## Na3AlCSe in Ima2, -2% equibiaxial strain in (001)
HSE06@PBE results
computed min. direct gap: 1.743 eV

## GaAl3N4 in P3m1
GW (G0W0@PBE) results
computed min. direct gap: 4.627 eV
measured: GaAl3N4 (alloy, P63mc): band gap = 5.2 eV (film, doped, 295 K, photoluminescence)